Calculated properties

- Fe3C-type Pd3Si: r2SCAN a-axis length 5.860 angstrom, b-axis lattice constant 7.543 angstrom, c lattice constant 5.260 angstrom [experimental value: a = 5.735, b = 7.555, c = 5.26 Å (diffraction, on the paper's own axes)]
- scheelite hafnium germanate: revPBE a-axis length 4.922 angstrom, c lattice constant 10.725 angstrom [experimental value: a = 4.849 Å (scheelite, X-ray diffraction)]
- potassium metaborate (space group R-3c, no. 167): LDA a-axis length 12.522 angstrom, c lattice constant 6.956 angstrom [experimental value: a = 12.76, c = 7.34 Å (X-ray diffraction)]
- ErBiW2O9 (space group Pnma, no. 62): r²SCAN+D4 a-axis length 31.817 angstrom, b-axis lattice constant 5.620 angstrom, c lattice constant 3.927 angstrom [experimental value: a = 32.112, b = 5.64, c = 3.958 Å (293 K, diffraction, on the paper's own axes)]
- alpha-lanthanum metal: SCAN a-axis length 3.779 angstrom, c lattice constant 12.014 angstrom [experimental value: a = 3.77, c = 12.131 Å (hexagonal, ABAC stacking, 293 K)]
- LaIn3 (space group Pm-3m): vdW-DF3-opt2 a-axis length 4.747 angstrom [experimental value: a = 4.732 Å]
- hexagonal yttrium disilicide: revPBE+D3 a-axis length 4.031 angstrom, c lattice constant 3.849 angstrom [experimental value: a = 3.85, c = 4.14 Å (AlB2 type)]
- Sr2SnSe5 (space group P21212, no. 18): MS2 a-axis length 12.160 angstrom, b-axis lattice constant 16.586 angstrom, c lattice constant 8.657 angstrom [experimental value: a = 12.057, b = 16.583, c = 8.639 Å (293 K, diffraction, on the paper's own axes)]
- K4Nb2S11 (space group Pca21, no. 29): rev-vdW-DF2 a-axis length 13.134 angstrom, b-axis lattice constant 7.413 angstrom, c lattice constant 17.849 angstrom [experimental value: a = 13.107, b = 7.471, c = 17.966 Å (293 K, diffraction, on the paper's own axes)]
- stannite CZGeSe: SCAN a-axis length 5.569 angstrom, c lattice constant 11.164 angstrom [experimental value: a = 5.606 Å (reported as stannite, Cu/Zn disorder likely, X-ray diffraction)]
- rock salt ytterbium(II) sulfide: r2SCAN a-axis length 5.587 angstrom [experimental value: a = 5.695 Å (polycrystal, 300 K, X-ray diffraction)]
- manganese bismuth telluride (space group R-3m, no. 166): PBE a-axis length 4.346 angstrom, c lattice constant 42.772 angstrom [experimental value: a = 4.334, c = 40.91 Å (diffraction)]
- hexagonal PtSn: vdW-DF-cx a-axis length 4.128 angstrom, c lattice constant 5.458 angstrom [experimental value: a = 4.1, c = 5.43 Å (NiAs type)]
- dimercury difluoride (space group I4/mmm, no. 139): AM05 a-axis length 3.802 angstrom, c lattice constant 10.800 angstrom [experimental value: a = 3.673, c = 10.884 Å]
- Ag2GeS3 (space group Cmc21, no. 36): r2SCAN a-axis length 11.808 angstrom, b-axis lattice constant 7.053 angstrom, c lattice constant 6.448 angstrom [experimental value: a = 11.788, b = 7.075, c = 6.343 Å (300 K, synchrotron powder XRD, on the paper's own axes)]
- NaB15 (space group Imma, no. 74): r²SCAN+D4 a-axis length 5.821 angstrom, b-axis lattice constant 10.238 angstrom, c lattice constant 8.401 angstrom [experimental value: a = 5.847, b = 10.298, c = 8.415 Å (diffraction, on the paper's own axes)]
- Ba5(BO3)3F (space group Pnma, no. 62): LDA a-axis length 7.477 angstrom, b-axis lattice constant 14.458 angstrom, c lattice constant 10.126 angstrom [experimental value: a = 7.608, b = 14.83, c = 10.287 Å (orthorhombic, Sr5(BO3)3F type, Pnma setting, X-ray diffraction, on the paper's own axes)]
- B2 thallium monochloride: RPBE a-axis length 4.045 angstrom [experimental value: a = 3.842 Å (298 K)]
- CsInCl3 (space group I4/m, no. 87): RPBE a-axis length 8.100 angstrom, c lattice constant 11.585 angstrom
- rubidium tetrachlorocuprate(II) (space group Cmce, no. 64): RPBE a-axis length 16.054 angstrom, b-axis lattice constant 7.719 angstrom, c lattice constant 7.719 angstrom [experimental value: a = 15.54 Å (295 K, neutron powder diffraction, on the paper's own axes)]
- Be3Mn4Si3O12S (space group P-43n): RPBE a-axis length 8.395 angstrom [experimental value: a = 8.291 Å (helvine)]
- Cs3Sb2Br9 (space group P-3m1): BEEF-vdW a-axis length 8.212 angstrom, c lattice constant 10.078 angstrom [experimental value: a = 7.902, c = 9.712 Å (layered vacancy-ordered perovskite, 300 K, powder XRD)]
- MoPt (space group Pmma, no. 51): vdW-DF2 a-axis length 4.616 angstrom, b-axis lattice constant 2.830 angstrom, c lattice constant 5.107 angstrom [experimental value: a = 4.475, b = 2.729, c = 4.914 Å (on the paper's own axes)]
- zircon erbium vanadate: PBE0 a-axis length 7.065 angstrom, c lattice constant 6.219 angstrom [experimental value: a = 7.095, c = 6.271 Å (single crystal, single-crystal X-ray diffraction)]